Relaxed structures from a DFT study of F on O's site in NbO2 (I41/a)

They can include metastable forms and reference structures, such as a clean host or a free molecule. Learned potentials proposed many of the starting structures, and made any amorphous part.

A periodic cell (FNb32O63, charge +1), relaxed in r2SCAN with forces of up to 0.21 eV/Å left:
96
Lattice="-6.8629 -6.8629 -2.9952 -6.8629 6.8629 -2.9952 0 0 -11.981" pbc="T T T"
O -12.01 0.158 -16.464
O -10.64 -1.683 -14.964
O -10.153 1.66 -14.885
O -7.054 1.737 -14.945
O -6.699 5.11 -14.901
Nb -8.698 -1.711 -14.797
Nb -5.132 -1.592 -13.662
Nb -8.591 1.88 -13.627
Nb -5.138 4.975 -13.625
O -5.17 -3.603 -13.457
O -5.132 0.344 -13.497
O -8.559 -3.26 -13.398
O -8.566 -0.163 -13.439
F -12.007 0.313 -13.447
O -5.144 3.039 -13.437
O -8.593 3.807 -13.441
Nb -5.289 -5.141 -12.202
Nb -1.85 -1.715 -12.153
Nb -8.404 -1.692 -12.129
O -6.475 -1.693 -11.968
O -3.782 -1.737 -11.976
O -9.963 1.715 -11.994
O -7.231 1.689 -12.003
O -3.259 1.711 -11.991
O -6.476 5.205 -11.97
O -7.213 -5.195 -11.942
O -10.468 -1.647 -11.95
Nb -5.312 1.625 -11.855
Nb -8.423 5.171 -11.821
Nb -11.879 1.801 -11.747
Nb -1.688 1.586 -10.655
O -5.157 3.202 -10.629
O -5.142 -3.83 -10.516
O -8.601 -3.051 -10.517
O -8.569 -0.335 -10.488
O -1.717 -0.341 -10.473
O -5.132 0.146 -10.488
O -12.009 0.196 -10.49
O -8.545 3.608 -10.55
Nb -8.579 -4.979 -10.329
Nb -5.134 -1.906 -10.329
Nb -8.589 1.59 -10.304
Nb -5.137 5.072 -10.312
O -7.011 -5.152 -9.062
Nb -5.004 1.697 -9.138
O -10.639 -1.71 -8.999
O -6.696 -1.744 -9.05
O -3.599 -1.718 -9.02
O -3.087 1.732 -8.981
O -6.67 5.194 -8.956
O -10.124 1.722 -8.939
O -7.024 1.757 -8.933
Nb -8.714 -1.71 -8.809
Nb -5.152 -1.581 -7.67
Nb -8.581 1.881 -7.644
Nb -5.133 4.985 -7.631
O -8.582 -0.161 -7.452
O -1.73 -0.162 -7.524
O -12.002 0.323 -7.503
O -5.142 0.351 -7.495
O -5.133 3.055 -7.458
O -8.575 3.818 -7.47
O -8.553 -3.258 -7.415
O -5.151 -3.579 -7.341
Nb -12.016 -1.606 -7.302
Nb -1.856 -1.705 -6.155
Nb -5.315 -5.179 -6.117
Nb -8.424 -1.694 -6.144
O -7.243 -5.162 -5.963
O -6.493 -1.676 -5.971
O -3.776 -1.688 -5.986
O -9.949 1.726 -6.018
O -7.238 1.697 -5.994
O -3.254 1.707 -6.029
O -6.489 5.178 -6.017
O -10.468 -1.725 -5.945
Nb -11.877 1.698 -5.845
Nb -5.309 1.693 -5.837
Nb -8.419 5.167 -5.83
Nb -1.705 1.589 -4.67
O -5.161 3.264 -4.593
O -8.59 3.6 -4.57
O -5.135 -3.8 -4.514
O -8.593 -3.05 -4.509
O -8.599 -0.339 -4.496
O -1.711 -0.335 -4.48
O -5.142 0.179 -4.51
Nb -5.137 -1.874 -4.352
Nb -8.602 -4.982 -4.339
Nb -8.615 1.587 -4.324
Nb -5.019 1.737 -3.174
O -7.032 -5.128 -3.09
O -6.685 -1.714 -3.061
O -3.601 -1.706 -3.053
O -3.093 1.73 -2.999
O -1.734 -0.163 -1.529

A periodic cell (FNb32O63, charge -1), relaxed in r2SCAN with forces of up to 0.21 eV/Å left:
96
Lattice="-6.8629 -6.8629 -2.9952 -6.8629 6.8629 -2.9952 0 0 -11.981" pbc="T T T"
O -12.012 0.162 -16.408
O -7.059 1.763 -14.963
O -10.645 -1.745 -14.944
O -10.168 1.674 -14.884
O -6.703 5.133 -14.903
Nb -8.695 -1.699 -14.811
Nb -5.132 -1.563 -13.648
Nb -8.598 1.863 -13.64
Nb -5.134 5.015 -13.63
O -5.176 -3.602 -13.525
O -5.16 0.384 -13.522
O -8.542 -3.259 -13.413
O -8.543 -0.159 -13.429
F -12.05 0.356 -13.443
O -5.166 3.067 -13.417
O -8.582 3.792 -13.447
Nb -5.296 -5.1 -12.207
Nb -8.43 -1.704 -12.132
Nb -1.858 -1.723 -12.147
O -10.477 -1.661 -11.974
O -6.486 -1.721 -11.986
O -3.789 -1.745 -11.978
O -9.973 1.711 -12.014
O -7.252 1.704 -11.977
O -3.271 1.731 -11.977
O -6.484 5.159 -11.984
O -7.214 -5.168 -11.946
Nb -5.327 1.67 -11.845
Nb -11.886 1.809 -11.753
Nb -8.432 5.164 -11.819
Nb -1.701 1.591 -10.653
O -5.148 0.123 -10.592
O -5.154 -3.801 -10.523
O -8.591 -3.057 -10.518
O -8.589 -0.347 -10.487
O -1.717 -0.346 -10.477
O -12.03 0.21 -10.497
O -5.203 3.169 -10.46
O -8.569 3.604 -10.526
Nb -8.59 -4.996 -10.326
Nb -5.152 -1.866 -10.306
Nb -8.63 1.588 -10.303
Nb -5.155 5.09 -10.316
O -7.021 -5.139 -9.061
Nb -5.007 1.601 -9.129
O -10.652 -1.724 -9.008
O -6.704 -1.744 -9.014
O -3.589 -1.741 -9.029
O -7.051 1.683 -8.986
O -3.081 1.714 -8.995
O -10.147 1.733 -8.904
O -6.718 5.19 -8.921
Nb -8.733 -1.718 -8.822
Nb -5.136 -1.591 -7.657
Nb -8.583 1.883 -7.65
Nb -5.152 4.993 -7.649
O -8.557 -0.169 -7.472
O -1.719 -0.149 -7.549
O -12.028 0.328 -7.522
O -5.169 3.025 -7.539
O -8.556 3.811 -7.481
O -5.181 -3.573 -7.355
O -8.55 -3.257 -7.413
O -5.163 0.343 -7.439
Nb -12.026 -1.6 -7.311
Nb -8.426 -1.693 -6.151
Nb -1.839 -1.688 -6.158
Nb -5.319 -5.167 -6.123
O -7.251 -5.152 -5.959
O -10.462 -1.702 -5.96
O -6.495 -1.665 -5.961
O -3.79 -1.677 -5.961
O -9.942 1.694 -6.029
O -7.247 1.707 -5.985
O -3.271 1.725 -6.022
O -6.505 5.16 -6.024
Nb -11.872 1.678 -5.842
Nb -5.314 1.711 -5.839
Nb -8.438 5.174 -5.827
Nb -1.708 1.596 -4.67
O -5.177 3.286 -4.61
O -8.603 3.597 -4.573
O -5.175 -3.81 -4.462
O -8.582 -3.051 -4.516
O -8.611 -0.335 -4.502
O -1.722 -0.32 -4.46
O -5.179 0.221 -4.46
Nb -8.602 -4.982 -4.32
Nb -5.14 -1.853 -4.348
Nb -8.621 1.594 -4.32
Nb -5.01 1.784 -3.156
O -7.035 -5.172 -3.071
O -3.6 -1.723 -3.063
O -6.693 -1.729 -3.044
O -3.092 1.746 -2.992
O -1.747 -0.158 -1.521

A periodic cell (FNb32O63, atomic moments summing to 0.9 μB), relaxed in r2SCAN with forces of up to 0.22 eV/Å left:
96
Lattice="-6.8629 -6.8629 -2.9952 -6.8629 6.8629 -2.9952 0 0 -11.981" pbc="T T T"
O -12.007 0.162 -16.415
O -10.641 -1.733 -14.952
O -7.059 1.757 -14.958
O -10.165 1.673 -14.882
Nb -8.7 -1.707 -14.805
Nb -5.135 -1.554 -13.65
Nb -8.6 1.871 -13.635
Nb -5.136 5.011 -13.633
O -5.167 -3.593 -13.515
O -5.155 0.379 -13.507
O -8.563 -3.26 -13.41
O -8.556 -0.161 -13.433
F -12.052 0.36 -13.444
O -5.156 3.067 -13.415
O -8.586 3.796 -13.446
Nb -5.295 -5.101 -12.209
Nb -8.426 -1.7 -12.13
Nb -1.857 -1.718 -12.147
O -3.788 -1.758 -11.984
O -10.479 -1.664 -11.981
O -6.49 -1.73 -11.986
O -9.973 1.715 -12.013
O -7.251 1.707 -11.979
O -3.268 1.735 -11.977
O -6.483 5.169 -11.989
O -7.215 -5.168 -11.949
Nb -5.326 1.674 -11.842
Nb -11.888 1.809 -11.758
Nb -8.431 5.162 -11.815
Nb -1.695 1.585 -10.655
O -5.142 0.121 -10.6
O -5.149 -3.802 -10.526
O -8.608 -3.057 -10.521
O -8.597 -0.346 -10.491
O -1.721 -0.344 -10.475
O -12.017 0.208 -10.504
O -8.582 3.601 -10.529
O -5.2 3.165 -10.449
Nb -8.59 -4.992 -10.328
Nb -5.148 -1.872 -10.312
Nb -8.628 1.585 -10.304
Nb -5.159 5.095 -10.318
O -7.022 -5.13 -9.064
Nb -5.005 1.595 -9.13
O -10.65 -1.719 -9.007
O -6.706 -1.742 -9.024
O -3.591 -1.73 -9.032
O -7.051 1.676 -8.976
O -3.084 1.705 -8.994
O -10.143 1.724 -8.901
O -6.72 5.19 -8.906
Nb -8.73 -1.718 -8.819
Nb -5.139 -1.593 -7.662
Nb -5.148 4.984 -7.65
Nb -8.583 1.883 -7.646
O -8.575 -0.169 -7.464
O -1.726 -0.152 -7.543
O -12.02 0.327 -7.517
O -5.16 3.028 -7.533
O -8.573 3.808 -7.469
O -8.552 -3.257 -7.41
O -5.154 0.338 -7.438
O -5.158 -3.574 -7.348
Nb -12.024 -1.599 -7.312
Nb -1.835 -1.693 -6.156
Nb -5.317 -5.173 -6.126
Nb -8.425 -1.694 -6.148
O -7.246 -5.158 -5.954
O -10.465 -1.709 -5.96
O -6.493 -1.663 -5.965
O -3.784 -1.674 -5.964
O -9.947 1.703 -6.026
O -7.247 1.702 -5.984
O -3.266 1.727 -6.019
O -6.504 5.172 -6.027
Nb -11.876 1.684 -5.839
Nb -5.315 1.706 -5.838
Nb -8.431 5.171 -5.825
Nb -1.707 1.593 -4.668
O -5.177 3.283 -4.613
O -8.614 3.599 -4.57
O -5.159 -3.8 -4.477
O -8.585 -3.05 -4.515
O -8.613 -0.336 -4.499
O -1.733 -0.319 -4.459
O -5.166 0.216 -4.465
Nb -5.137 -1.864 -4.357
Nb -8.605 -4.98 -4.325
Nb -8.623 1.59 -4.318
Nb -5.015 1.78 -3.158
O -7.034 -5.157 -3.081
O -6.687 -1.713 -3.052
O -3.606 -1.705 -3.059
O -3.096 1.748 -2.993
O -6.704 5.122 -2.925
O -1.755 -0.159 -1.524

A periodic cell (FNb32O63, charge +1), relaxed in r2SCAN with forces of up to 0.15 eV/Å left:
96
Lattice="-6.8629 -6.8629 -2.9952 -6.8629 6.8629 -2.9952 0 0 -11.981" pbc="T T T"
O -12.01 0.174 -16.466
O -10.635 -1.715 -14.998
O -10.13 1.75 -14.896
O -7.045 1.68 -14.923
Nb -8.711 -1.714 -14.801
O -6.7 5.123 -14.81
Nb -5.139 -1.594 -13.663
Nb -8.581 1.881 -13.623
Nb -5.115 4.969 -13.606
O -11.992 0.324 -13.533
O -5.153 3.038 -13.46
O -8.567 3.792 -13.465
O -5.111 -3.588 -13.402
O -8.528 -3.244 -13.407
O -8.567 -0.173 -13.449
O -5.102 0.333 -13.445
Nb -11.998 -1.606 -13.323
Nb -5.29 -5.162 -12.153
Nb -1.781 -1.709 -12.17
Nb -8.428 -1.694 -12.138
O -6.466 -1.675 -11.959
O -9.929 1.664 -11.987
O -7.232 1.685 -11.979
O -3.258 1.72 -11.995
O -6.477 5.164 -12.002
O -7.213 -5.124 -11.945
O -10.436 -1.719 -11.932
O -3.754 -1.7 -11.947
Nb -11.868 1.634 -11.835
Nb -5.301 1.668 -11.822
Nb -8.43 5.158 -11.82
Nb -1.695 1.591 -10.646
O -5.162 3.26 -10.604
O -8.505 -3.033 -10.479
O -1.68 -0.316 -10.483
O -8.582 3.593 -10.521
O -5.193 -3.784 -10.393
Nb -5.069 -1.861 -10.434
O -8.526 -0.382 -10.41
O -11.975 0.146 -10.38
O -5.237 0.191 -10.359
Nb -8.574 -4.997 -10.319
Nb -8.59 1.579 -10.303
O -3.552 -1.695 -9.139
Nb -5.006 1.786 -9.128
O -7.037 -5.205 -9.014
O -3.074 1.771 -8.975
O -10.711 -1.765 -8.921
F -6.668 -1.765 -8.934
O -10.129 1.7 -8.921
O -7.045 1.796 -8.936
O -6.696 5.153 -8.946
Nb -8.854 -1.759 -8.836
Nb -5.155 5.013 -7.678
O -5.133 -3.615 -7.589
Nb -4.977 -1.58 -7.567
O -1.701 -0.137 -7.557
O -5.158 0.332 -7.587
Nb -8.587 1.887 -7.625
O -8.534 -0.208 -7.541
O -12.059 0.348 -7.506
O -8.588 3.809 -7.498
O -8.53 -3.259 -7.405
O -5.15 3.083 -7.431
Nb -12.124 -1.564 -7.322
Nb -5.306 -5.13 -6.162
Nb -1.815 -1.689 -6.184
O -10.52 -1.716 -6.056
Nb -8.429 -1.694 -6.142
O -6.47 -1.72 -6.08
O -3.284 1.705 -6.059
O -6.513 5.152 -6.053
O -7.231 -5.151 -5.973
O -9.953 1.681 -6.024
O -7.243 1.658 -6.013
O -3.769 -1.715 -5.94
Nb -11.886 1.736 -5.827
Nb -5.303 1.714 -5.829
Nb -8.438 5.163 -5.837
Nb -1.736 1.593 -4.664
O -5.171 0.154 -4.568
O -8.594 3.587 -4.564
O -5.135 -3.783 -4.547
O -8.616 -3.039 -4.537
O -8.628 -0.355 -4.52
O -1.735 -0.332 -4.479
O -5.241 3.248 -4.523
Nb -8.596 -4.984 -4.335
Nb -5.154 -1.86 -4.326
Nb -8.6 1.585 -4.318
Nb -5.021 1.685 -3.165
O -7.03 -5.087 -3.077
O -3.608 -1.722 -3.058
O -6.703 -1.72 -3.039
O -3.104 1.731 -2.983
O -1.738 -0.148 -1.546

A periodic cell (FNb32O63, charge +1), relaxed in r2SCAN with forces of up to 0.20 eV/Å left:
96
Lattice="-6.8629 -6.8629 -2.9952 -6.8629 6.8629 -2.9952 0 0 -11.981" pbc="T T T"
F -12.015 0.237 -16.55
O -10.125 1.613 -15.068
O -10.678 -1.65 -15.038
O -7.054 -5.1 -14.867
O -7.029 1.653 -14.89
O -6.686 5.2 -14.865
Nb -8.718 -1.716 -14.811
Nb -8.609 1.852 -13.655
Nb -5.128 -1.637 -13.649
Nb -5.137 4.883 -13.641
O -12.022 0.352 -13.497
O -5.166 3.019 -13.524
O -8.59 3.78 -13.456
O -8.678 -3.258 -13.411
O -8.625 -0.18 -13.428
O -5.143 0.304 -13.445
O -5.129 -3.59 -13.29
Nb -12.021 -1.605 -13.333
Nb -1.829 -1.714 -12.152
O -7.228 -5.184 -12.063
Nb -8.413 -1.715 -12.138
O -3.298 1.74 -12.083
O -6.469 5.234 -12.063
Nb -5.307 -5.103 -12.005
O -10.478 -1.698 -11.974
O -9.962 1.73 -12.008
O -7.25 1.698 -12.02
O -6.499 -1.711 -11.949
O -3.754 -1.704 -11.94
Nb -11.884 1.696 -11.797
Nb -5.318 1.672 -11.834
Nb -8.419 5.151 -11.833
Nb -1.811 1.573 -10.646
O -5.185 3.265 -10.583
O -5.139 -3.795 -10.518
O -8.59 -3.075 -10.52
O -8.595 -0.352 -10.491
O -1.798 -0.344 -10.45
O -12 0.151 -10.452
O -5.179 0.164 -10.521
O -8.546 3.594 -10.55
Nb -8.597 -5.007 -10.325
Nb -5.13 -1.817 -10.303
Nb -8.606 1.58 -10.329
Nb -5.037 1.733 -9.157
O -7.034 -5.121 -9.056
O -6.697 -1.755 -9.024
O -10.663 -1.734 -8.988
O -3.603 -1.74 -8.996
O -10.143 1.687 -8.933
O -7.057 1.707 -8.931
O -3.127 1.702 -8.934
O -6.697 5.131 -8.934
Nb -8.717 -1.724 -8.819
Nb -5.14 4.991 -7.68
Nb -5.151 -1.559 -7.624
O -1.696 -0.168 -7.55
Nb -8.6 1.861 -7.649
O -5.158 -3.613 -7.456
O -5.152 0.358 -7.471
O -5.14 3.064 -7.474
O -8.592 3.786 -7.47
O -8.611 -3.268 -7.421
Nb -12.04 -1.564 -7.376
O -8.623 -0.175 -7.441
O -12.047 0.392 -7.375
Nb -5.303 -5.161 -6.179
Nb -1.855 -1.715 -6.168
Nb -8.441 -1.717 -6.146
O -7.228 -5.151 -5.96
O -10.504 -1.661 -5.961
O -6.509 -1.734 -5.971
O -3.776 -1.741 -5.973
O -7.223 1.7 -6.046
O -3.259 1.731 -6.025
O -6.472 5.154 -6.037
O -9.978 1.744 -5.91
Nb -5.301 1.744 -5.833
Nb -8.431 5.151 -5.823
Nb -1.706 1.576 -4.653
O -5.14 -3.773 -4.589
O -5.148 0.151 -4.609
O -8.619 -3.068 -4.52
O -8.548 -0.364 -4.516
O -1.701 -0.347 -4.49
O -8.505 3.592 -4.541
O -5.184 3.25 -4.408
Nb -8.58 -5.005 -4.328
Nb -5.148 -1.812 -4.302
Nb -8.53 1.566 -4.336
Nb -5.009 1.622 -3.169
Nb -5.028 -4.947 -2.969
O -6.724 -1.752 -3.026
O -3.565 -1.709 -3.048
O -3.081 1.677 -2.972
O -1.669 -0.16 -1.539

A periodic cell (FNb64O127, charge -1), relaxed in r2SCAN with forces of up to 0.11 eV/Å left:
192
Lattice="6.8629 6.8629 8.9857 -6.8629 6.8629 8.9857 0 -13.7257 5.9905" pbc="T T T"
Nb 1.57 1.744 2.776
O -0.385 -5.171 2.995
O 0.394 -1.661 2.998
O -0.351 1.676 3.03
O -1.688 -3.256 4.455
O -1.729 -0.157 4.454
F 1.696 0.346 4.524
O 1.722 3.064 4.46
Nb -1.721 1.877 4.646
Nb 1.725 -1.776 4.659
Nb 1.841 -5.231 5.827
Nb -1.832 -1.7 5.829
O -0.176 -11.998 5.922
O 0.168 -8.592 5.929
O -0.152 1.707 5.913
O -0.182 -5.138 6.037
O -3.257 1.722 5.96
O 3.755 1.712 5.981
O 0.186 -1.614 6.057
Nb 1.835 1.812 6.226
Nb 1.718 -8.444 7.314
Nb -1.731 -4.979 7.336
Nb 1.722 -1.874 7.348
Nb -1.707 1.59 7.316
Nb 1.726 5.303 7.316
O 5.147 3.606 7.433
O -1.714 -7.025 7.525
O 1.715 -6.518 7.509
O 1.733 -3.805 7.478
O -1.698 -3.045 7.504
O -1.726 -0.332 7.518
O 1.724 0.214 7.491
O -1.682 -10.124 7.559
O 1.707 3.295 7.623
O -1.68 3.605 7.552
Nb -5.139 5.261 7.669
Nb -1.555 -8.56 8.83
Nb -5.015 1.714 8.82
Nb -1.551 5.165 8.829
Nb 5.025 5.157 8.823
O 3.591 -5.143 8.94
O -3.598 -1.733 8.945
Nb 1.557 1.703 8.864
O 0.38 -8.568 9.002
O -0.372 -5.162 8.96
O -3.086 -5.13 8.988
O 0.376 -1.69 8.967
O 3.086 -1.7 8.974
O -3.086 1.733 8.991
O -0.376 1.704 9.016
O 3.6 1.722 9.042
O -3.592 5.142 9.03
O 0.379 5.188 9.016
O 3.097 5.166 9.001
Nb 1.557 -5.148 9.145
Nb -1.563 -1.692 9.153
Nb -5.145 -1.611 10.31
Nb 5.139 1.883 10.335
Nb -5.126 4.987 10.335
O 1.713 -6.689 10.438
O 1.701 -3.592 10.422
O -1.686 -3.257 10.429
O -1.713 -9.918 10.462
O -1.712 -7.204 10.478
O 5.147 -3.256 10.542
O -1.73 -0.158 10.455
O 5.144 -0.161 10.529
O -5.139 0.329 10.489
O 1.719 0.347 10.487
O -5.145 3.053 10.528
O 1.733 3.063 10.483
O -1.72 3.816 10.467
O 5.15 3.813 10.517
O -1.727 6.521 10.481
O 5.164 6.523 10.502
O -5.131 7.03 10.517
O 1.721 7.037 10.452
Nb 1.732 -8.73 10.646
Nb -1.732 1.886 10.647
Nb 1.737 4.995 10.642
Nb -1.715 -5.273 10.658
Nb 1.721 -1.582 10.663
Nb -5.31 -5.174 11.816
Nb 1.841 -5.144 11.806
Nb -1.848 -1.71 11.816
Nb 5.305 -1.701 11.826
Nb 1.842 8.575 11.82
O 0.175 -8.583 11.927
O 3.271 -8.566 11.946
O -0.167 1.741 11.909
O 0.181 5.145 11.921
O 3.275 5.156 11.943
O -3.772 -8.591 11.979
O -3.262 -5.148 12.018
O 3.769 -5.145 11.994
O -3.776 -1.746 11.984
O 0.174 -1.72 12.047
O 3.263 -1.717 12.026
O -3.257 1.748 11.974
O 3.773 1.733 11.974
O -3.777 5.14 12.007
O -0.188 8.594 12.035
O 3.775 8.591 11.987
O -0.17 -5.135 12.054
Nb -5.306 1.646 12.119
O -3.29 8.524 12.066
Nb -1.843 -8.572 12.154
Nb 1.843 1.713 12.173
Nb -1.826 5.162 12.159
Nb 5.309 5.166 12.153
Nb -1.729 -4.984 13.326
Nb 1.729 -1.876 13.329
Nb -1.702 1.583 13.315
Nb 1.733 5.281 13.312
Nb -1.736 8.743 13.337
O 5.144 -7.026 13.447
O -5.139 -3.827 13.446
O -5.15 0.116 13.408
O -5.21 3.194 13.441
O -1.722 -7.026 13.517
O -5.153 -6.533 13.46
O 1.718 -6.504 13.491
O 1.724 -3.807 13.505
O -1.72 -3.054 13.505
O 5.13 -3.056 13.459
O -1.715 -0.345 13.494
O 5.138 -0.347 13.476
O 1.716 0.161 13.529
O 1.69 3.266 13.546
O -1.705 3.611 13.542
O -1.705 6.7 13.527
O 1.705 7.212 13.49
O 1.724 9.91 13.509
Nb 5.127 -4.983 13.64
Nb -5.135 -1.898 13.641
Nb 5.123 1.582 13.655
Nb 1.556 1.703 14.824
Nb -1.554 5.165 14.826
O -3.597 -1.724 14.94
O -0.383 -5.167 14.977
O -3.086 -5.133 14.969
O 3.596 -5.148 14.951
O 0.373 -1.707 14.962
O 3.085 -1.725 14.977
O -3.089 1.73 14.968
O -0.381 1.707 15.01
O 3.589 1.719 15.036
O -3.621 5.232 15
O 0.375 5.171 14.997
O 3.09 5.159 14.987
O -0.376 8.572 14.964
Nb -5.021 -5.173 15.118
Nb 1.55 -5.154 15.141
Nb -1.558 -1.702 15.142
Nb 1.559 8.559 15.14
Nb 5.015 -1.713 15.155
Nb 5.148 -5.276 16.305
O 1.693 -3.602 16.421
O -1.721 -3.262 16.42
O -1.73 -0.161 16.442
O -1.758 3.817 16.449
O 1.694 10.119 16.41
O -5.16 -3.598 16.485
O 1.703 0.341 16.469
O 1.724 3.054 16.456
O -1.715 6.526 16.471
O 1.721 7.029 16.452
Nb -1.736 1.882 16.63
Nb 1.731 4.983 16.626
Nb -1.746 -5.277 16.654
Nb 1.718 -1.588 16.653
Nb -1.725 8.452 16.654
Nb -1.846 -1.71 17.804
O -0.182 1.747 17.911
O 0.169 5.135 17.9
O -3.778 -1.728 17.975
O 0.169 -1.737 18.044
O 3.266 -1.725 18.014
O -0.171 8.593 18.037
O 0.178 11.997 18.047
Nb 1.843 1.701 18.141
Nb -1.843 5.16 18.149
Nb 1.73 -1.885 19.317
Nb -1.728 1.586 19.3
O -1.739 -3.054 19.499
O -1.717 -0.341 19.48
O 1.721 0.153 19.502
O 1.695 3.248 19.527
O 0.376 -1.704 20.948
O -0.383 1.7 20.985
O 0.371 5.137 20.985
Nb -1.552 -1.699 21.134

A periodic cell (FNb64O127, charge +1), relaxed in r2SCAN:
192
Lattice="6.8629 6.8629 8.9857 -6.8629 6.8629 8.9857 0 -13.7257 5.9905" pbc="T T T"
Nb 1.574 1.735 2.772
O -0.369 -5.176 2.972
O 0.387 -1.66 3
O -0.346 1.668 3.03
O -1.665 -3.256 4.436
O -1.728 -0.172 4.458
F 1.716 0.318 4.511
O 1.726 3.052 4.457
Nb -1.716 1.876 4.638
Nb 1.726 -1.788 4.66
Nb 1.846 -5.172 5.829
Nb -1.851 -1.709 5.825
O -0.173 -11.999 5.911
O 0.177 -8.594 5.921
O -3.251 1.709 5.95
O -0.149 1.691 5.904
O -0.168 -5.118 6.044
O 0.198 -1.645 6.021
O 3.757 1.696 5.972
Nb 1.84 1.798 6.218
Nb 1.72 -8.439 7.312
Nb -1.725 -4.985 7.33
Nb 1.732 -1.876 7.34
Nb -1.704 1.586 7.309
Nb 1.723 5.293 7.313
O -1.709 -7.028 7.519
O 1.713 -6.51 7.48
O 1.73 -3.803 7.507
O -1.698 -3.048 7.5
O -1.716 -0.34 7.499
O 1.715 0.201 7.49
O -1.679 -10.127 7.556
O 1.707 3.281 7.611
O -1.686 3.6 7.552
Nb -5.142 5.257 7.665
Nb -1.551 -8.562 8.828
Nb -5.011 1.705 8.803
Nb 5.021 5.146 8.814
Nb -1.555 5.161 8.83
O 3.597 -5.152 8.94
O -3.593 -1.728 8.937
Nb 1.554 1.694 8.858
O 0.383 -8.568 8.998
O -0.371 -5.162 8.957
O -3.085 -5.141 8.971
O 0.379 -1.693 8.957
O 3.089 -1.706 8.97
O -3.085 1.714 8.985
O -0.376 1.704 9.01
O 3.602 1.714 9.025
O -3.6 5.137 9.03
O 0.374 5.173 9.008
O 3.097 5.157 8.997
Nb 1.557 -5.161 9.149
Nb -1.554 -1.697 9.146
Nb -5.14 -1.624 10.301
Nb 5.136 1.877 10.322
Nb -5.132 4.974 10.337
O 1.721 -6.698 10.447
O 1.704 -3.602 10.418
O -1.694 -3.258 10.42
O -1.718 -0.165 10.448
O 1.72 7.032 10.446
O -1.713 -9.923 10.457
O -1.712 -7.206 10.473
O 5.159 -3.258 10.543
O 5.147 -0.165 10.525
O -5.134 0.317 10.475
O 1.721 0.34 10.483
O -5.14 3.042 10.511
O 1.731 3.055 10.473
O -1.733 3.81 10.467
O 5.15 3.807 10.513
O -1.726 6.52 10.476
O 5.16 6.518 10.492
O -5.143 7.028 10.497
Nb 1.731 -8.742 10.64
Nb -1.731 1.879 10.639
Nb 1.732 4.987 10.629
Nb -1.715 -5.278 10.652
Nb 1.721 -1.59 10.656
Nb -5.309 -5.186 11.815
Nb 1.847 -5.149 11.809
Nb -1.845 -1.712 11.811
Nb 5.309 -1.702 11.825
Nb 1.849 8.571 11.812
O 0.174 -8.593 11.922
O 3.268 -8.576 11.943
O -3.266 1.71 11.948
O -0.17 1.735 11.917
O 0.173 5.131 11.912
O 3.268 5.146 11.937
O -3.772 -8.59 11.97
O -3.261 -5.157 12.016
O 3.775 -5.15 11.987
O -0.17 -5.137 12.044
O -3.774 -1.721 11.985
O 0.175 -1.728 12.046
O 3.265 -1.712 12.022
O 3.778 1.726 11.974
O -3.779 5.184 11.993
O -0.184 8.584 12.026
O 3.778 8.576 11.986
Nb -5.31 1.626 12.099
Nb 5.303 5.165 12.139
O -3.288 8.517 12.06
Nb -1.846 -8.578 12.151
Nb 1.85 1.712 12.16
Nb -1.836 5.152 12.156
Nb -1.728 -4.988 13.32
Nb 1.731 -1.878 13.325
Nb -1.712 1.584 13.303
O -5.161 3.202 13.343
Nb 1.721 5.271 13.296
Nb -1.733 8.738 13.33
O 5.148 -7.034 13.443
O -5.134 -3.826 13.44
O -1.72 -7.033 13.514
O -5.145 -6.541 13.457
O 1.722 -6.512 13.489
O 1.731 -3.81 13.503
O -1.728 -3.058 13.5
O 5.136 -3.059 13.454
O -1.719 -0.341 13.49
O 5.154 -0.343 13.472
O -5.139 0.142 13.457
O 1.721 0.164 13.517
O 1.703 3.258 13.547
O -1.731 3.606 13.549
O -1.701 6.691 13.516
O 1.717 7.199 13.483
O 1.729 9.906 13.497
Nb 5.128 -4.989 13.633
Nb -5.132 -1.905 13.629
Nb 5.138 1.583 13.648
Nb 1.553 1.697 14.822
Nb -1.546 5.164 14.827
O -3.603 -1.715 14.932
O -0.382 -5.164 14.971
O 3.603 -5.151 14.952
O -3.088 -5.15 14.957
O 0.374 -1.706 14.955
O 3.092 -1.721 14.969
O -3.1 1.722 14.981
O -0.378 1.707 14.997
O 3.6 1.719 15.014
O 3.093 5.148 14.975
O -3.616 5.236 14.995
O 0.377 5.158 14.989
O -0.371 8.564 14.95
Nb -5.017 -5.173 15.114
Nb 1.551 -5.162 15.131
Nb -1.555 -1.704 15.131
Nb 5.019 -1.718 15.147
Nb 1.562 8.553 15.123
Nb 5.157 -5.281 16.303
O 1.702 -3.609 16.412
O -1.728 -3.263 16.411
O -1.73 -0.165 16.431
O 1.732 3.051 16.445
O -1.76 3.812 16.443
O 1.723 7.022 16.431
O 1.705 10.111 16.4
O -1.708 10.463 16.402
O -5.165 -3.6 16.485
O 1.715 0.337 16.463
O -1.706 6.522 16.467
Nb -1.744 -5.28 16.648
Nb 1.721 -1.592 16.646
Nb -1.729 1.877 16.63
Nb 1.732 4.979 16.623
Nb -1.718 8.449 16.643
Nb -1.847 -1.711 17.799
O -0.172 1.739 17.907
O 0.173 5.121 17.901
O -3.779 -1.723 17.97
O 0.171 -1.742 18.033
O 3.268 -1.725 18.008
O -0.168 8.585 18.03
O 0.178 11.985 18.039
Nb 1.85 1.704 18.132
Nb -1.844 5.156 18.145
Nb 1.731 -1.889 19.312
Nb -1.721 1.584 19.296
O -1.739 -3.06 19.489
O -1.714 -0.343 19.473
O 1.722 0.154 19.489
O 1.706 3.242 19.537
O 0.378 -1.71 20.942
O -0.375 1.695 20.985
O 0.379 5.16 20.981
Nb -1.552 -1.701 21.121
